With PBE+U, we obtain for Cu3 Mn1 O5 Rh1 (P2/m) a unit-cell edge length a of 4.228 Å, a unit-cell edge length b of 5.301 Å, a unit-cell parameter c of 10.65 Å and a β (conventional cell) of 100.2 °.
With PBE, we obtain for Mg2SnSiO6 (Cm) (remark: doubtful) a harmonic average of the effective mass of holes over crystal directions of 1.785 m_e.
Calculations on Fe2CoNi (P3m1) with EAM (force field) yield a lowest ω_opt(Γ) (< 0 if imaginary) of 76.44 cm⁻¹.
With PBE, we obtain for Mo1 P2 V1 (Imm2) a formation energy of -0.8 eV atom⁻¹.
With r2SCAN, we obtain for Li2Ni2BiO6 (C2221) a net magnetization of 0.3 μB/atom.
Calculations on Al2SbBi (Pm) with PBE (remark: doubtful: it includes the strain energy of another functional's geometry) yield an E_rel (reference: Pm ordering, 44% unlike pairs) of -0.117 meV/atom.
Calculations on Al1 Ga1 In1 Sb3 (Imm2) ((100) plane strained biaxially by +1%) with PBEsol yield a maximum first-shell Al–neighbour separation r_max of 2.694 Å and an εzz (z normal to the (100) plane) of -0.617 %.
With PBE, we obtain for Mo1 S2 Se4 Sn2 (P-3m1) a computed bandgap of 0.0 eV.
Calculations on Hf2 N4 Si1 (Fd-3m) with r2SCAN0 yield a computed bandgap of 1.0 eV.
With PBEsol, we obtain for ZrTaNb2N4 (Pmm2) (-1.2% biaxial strain in the (001) plane) a unit-cell edge length a of 2.965 Å, a unit-cell edge length b of 5.438 Å, a unit-cell parameter c of 5.241 Å, a mass density of 10.10 g/cm³, an average nearest-neighbor distance ⟨dNN⟩ of 2.183 Å and a minimum first-shell distance around Ta of 2.184 Å.
Calculations on bcc Fe (Im-3m) with LDA yield a Debye temperature from elastic wave velocities of 551.8 K. In the lab, it shows a Debye temperature of 453 K (calorimetric, fitted to heat capacity curve).
Calculations on B2 Mn1 (P6/mmm) with LDA yield a net magnetization of 0.0 μB/atom. As measured, B2 Mn1 (P6/mmm) has a saturation moment per atom of 0.0833 μB (AlB2 type, bulk magnetic measurements).
Calculations on α-Ce3Al with PET-OMat-S (machine-learned potential) yield a volume per atom of 26 A^3/atom. Experiment gives it a volume of 29.27 Å³/atom (diffraction).
Calculations on Cl3 Fe1 K1 (Pnma) ((010) plane strained biaxially by +1.5%) with MACE-MPA-0 (machine-learned potential) yield a volume per atom of 26 A^3/atom. When unstrained Cl3 Fe1 K1 (Pnma) is measured, the volume is 23.71 Å³/atom (diffraction).
Calculations on Mo1 S4 Sn1 (P-6m2) ((0001) plane strained biaxially by -2.4%) with rev-vdW-DF2 (remark: doubtful: the gap is so narrow that the bands may be crossed or inverted) yield a computed min. direct gap of 1.049 eV.
Calculations on Mg1 O2 Zn1 (Cm) with SevenNet-0 (machine-learned potential) yield a configurational energy (Pmc21 ordering taken as zero) of -2.576 meV/atom.
Calculations on C1 Si5 Sn2 (Pm) with GFN1-xTB (tight binding) (remark: without LO-TO splitting) yield a maximum zone-center phonon frequency (no LO-TO splitting) of 653 cm⁻¹.
With PBE+D3(BJ), we obtain for LiOH (P21/m) (remark: without LO-TO splitting) a maximum zone-center phonon frequency (no LO-TO splitting) of 3706 cm⁻¹. In the lab, LiOH (P4/nmm) shows a highest zone-centre phonon of 3678 cm⁻¹ (powder, infrared absorption).
With PBE, we obtain for BaPbSn2O6 (P4/mmm) a formation energy of -1.8 eV atom⁻¹.
Calculations on As5 Ga4 In1 (I-4) with HSE06@PBE yield a computed bandgap of 1.0 eV. Experimentally, Ga0.8In0.2As (alloy, F-43m) has a band gap of 1.13 eV (film, 300 K, direct, epitaxial single crystal on (100) GaAs, n = 1e17 to 1e18 cm-3, electroreflectance).
With LDA, we obtain for beta-Si3N4 (P63/m) a computed min. direct gap of 4.418 eV. Experimentally, Si3N4 (cubic spinel, Fd-3m) has a band gap of 4.8 eV (powder, soft X-ray absorption and emission spectroscopy).
Calculations on Eu2 S1 Te1 (P4/mmm) (uniaxially strained by +2% along [001]) with HSE06 yield a maximum site-projected spin moment of 6.723 Bohr magnetons.
Calculations on Br6 Pb1 Rb2 Sr1 (P21/c) with PBE yield a unit-cell edge length a of 11.63 Å, a unit-cell edge length b of 8.093 Å, a unit-cell parameter c of 8.490 Å, a mass density of 3.927 g/cm³, an average nearest-neighbor distance ⟨dNN⟩ of 3.140 Å and a β (conventional cell) of 90.48 °.
With r2SCAN, we obtain for a free-standing 2D crystal of Bi2 Ga1 Sb1 Te6 (remark: doubtful) an electron affinity χ of 4.7 eV.